Calculated properties

At the r2SCAN+U level, double perovskite Sr2CeIrO6 shows a formation energy of -2.7 eV/atom. At the HSE06 level, trigonal Zn35Pd2O39 in No. 143 shows a net magnetic moment of 0.0 μB/atom. At the r2SCAN level, monoclinic Ba6Pt5Te16 in No. 12 shows a net magnetic moment of 0.0 μB/atom. According to r2SCAN, orthorhombic La3Cu5 in No. 63 has a bulk modulus of 61 GPa. According to r2SCAN, triclinic MgNb4O10 in No. 1 has a formation energy of -2.9 eV/atom. At the r2SCAN+rVV10 level, molybdenite (molybdenum(IV) sulfide) in No. 194 shows a formation energy of -1.0 eV/atom. When it is measured, the formation enthalpy is -275.4 kJ/mol, or -0.9514 eV/atom (298 K). At the r2SCANh level, La8Ga16O35Se in Cm shows a theoretical least direct gap of 3.43 eV, a theoretical band gap with spin-orbit coupling of 3.41 eV, a density of 5.80 g/cm³ and an energy above competing phases of 110 meV/atom. At the r2SCAN+rVV10 level, the (010) surface of Cs5RbPtTe2 in Pm shows a surface energy of 0.3 J/m2. At the r2SCAN level, hexagonal Co2NbAl in No. 194 shows a density of 7.23 g/cm³, an energy above competing phases of 165 meV/atom, a cohesive energy of 5.16 eV/atom and a states at Fermi level of 0.11 per eV per atom. According to r2SCAN, rhombohedral Li3Ni2 in No. 166 has a density of 3.71 g/cm³, a cohesive energy of 2.72 eV/atom and a states at Fermi level of 0.299 per eV per atom. At the HSE06 level, rhombohedral Mg4Cd4O(O2)F12 in No. 160 shows a theoretical least direct gap of 3.75 eV and a theoretical band gap with spin-orbit coupling of 3.72 eV. At the r2SCAN level, tetragonal ReIr4 in No. 87 shows a volume of 14 Å³/atom. According to r2SCAN+rVV10, orthorhombic ZrBr3 (zirconium(III) bromide) in No. 70 has a density of 4.65 g/cm³, an energy above competing phases of 23 meV/atom and a cohesive energy of 4.17 eV/atom. As measured, ZrBr3 (phase not stated) has a density of 4.52 g/cm³. At the r2SCAN level, cubic Fe9Co17Al6 in No. 225 shows a largest atomic moment of 3.06 μB, a magnetisation of 1.63 T, a size of the spin polarisation at Fermi level of 91 % and a lead of parallel spins over the best other order of 75 meV per magnetic atom. At the r2SCAN+rVV10 level, the neutral V_O defect in monoclinic Sn(NO3)4 in No. 14 (O-rich) shows a formation energy of 0.9 eV. According to HSE06, Bi2O3 in Pa-3 has a theoretical band gap of 3.8 eV. Experimentally, Bi2O3 (monoclinic alpha (JCPDS 71-2274), P21/c) has a band gap of 2.79 eV (powder, UV-vis diffuse reflectance). According to RPBE, the (0001) surface of Ta7N9 in P321 (slab: large) has an adsorption energy of H by RPBE of -1.46 eV. At the r2SCANh level, InAl3P4 in P-43m shows a formation energy of -0.7 eV/atom. At the r2SCAN level, monoclinic Nd4SmTbTa2N8 in No. 5 shows a formation energy of -1.6 eV/atom. According to HSE06, hexagonal SrO (strontia) in No. 194 has a theoretical least direct gap of 4.83 eV. As measured, SrO (Fm-3m) has a smallest direct gap of 5.79 eV (at X, at an unstated temperature, by optical measurements, on a single crystal). At the the study of adsorption in HSE06 (starting from r2SCAN's structures) level, the (001) face of triclinic PdCu47Ge6 in No. 1 shows an adsorption energy of CO by HSE06 of -0.90 eV. At the r2SCAN level, hexagonal Re3Pt4 in No. 176 shows a shear modulus of 134 GPa and a Young's modulus of 352 GPa. According to r2SCAN, monoclinic ordered PtGe0.5Si0.5 in No. 14 has a formation energy of -0.6 eV/atom. At the r2SCAN+rVV10 level, rhombohedral Sr4Bi3F17 in No. 148 shows a formation energy of -3.5 eV/atom.